Calculated properties

compound  symmetry  system  method  remark  result  lab value
WMoGeSi3  Pm  +2% biaxial (001) strain at constant perpendicular cell length  PBEsol  -  mean distance to the nearest neighbour 2.595 Å; shortest distance from W to its first shell of neighbours 2.593 Å; longest distance from W to its first shell of neighbours 2.720 Å  -
lead telluride PbTe  P63/mmc  -  PBE  -  volume 43.6 Å³ per atom  PbTe (Fm-3m): volume 33.60 Å³/atom (diffraction)
scandium vanadium nitride Sc5VN6  P-3m1  -  PBEsol  -  volume 10.6 Å³ per atom  -
intermetallic Ta2W2Mo  I4mm  (001) biaxial strain, ε = +3%  PW91  -  density of states within about 0.2 eV of the Fermi level 0.574 states/eV per atom  -
tantalum titanium carbide Ta2TiC3  P-3m1  -  PBE  -  resistivity times mean free path, ρλ (along c) 8.688 10⁻¹⁶ Ω m²  -
sodium magnesium arsenide NaMgAs  P4/nmm  -  PET-MAD-S 1.6 (machine-learned potential)  -  shear modulus (Hill average) 24.55 GPa; Young's modulus (Hill average) 60.36 GPa; elastic constant C11 87.74 GPa; elastic constant C12 4.83 GPa; elastic constant C13 18.56 GPa; elastic constant C33 74.95 GPa  -
hafnium niobium vanadium oxide HfNbV2O8  P2  NM calculation  PBE  -  energy relative to the ferromagnetic start 369.8 meV per V atom  -
SrTiO3  P4mm  -  HSE06  -  computed band gap 3.36 eV  SrTiO3 (cubic perovskite): band gap 3.25 eV (indirect)
hafnium tungsten nitride HfWN  Cm  -  PET-MAD-S 1.6 (machine-learned potential)  -  volume 13.4 Å³ per atom  -
magnesium cadmium zinc oxide MgCd4Zn3O8  Pm  +1.2% [001] uniaxial strain  PBEsol  doubtful: the gap is so narrow that the bands may be inverted  hole mass (harmonic mean over directions) 0.188 m_e  -
monoclinic NaOH  P21/m  -  PBEsol  -  bulk modulus 27 GPa  -
Hf5SiN8  F-43m  -  SCAN  -  electron effective mass 0.30 electron masses  -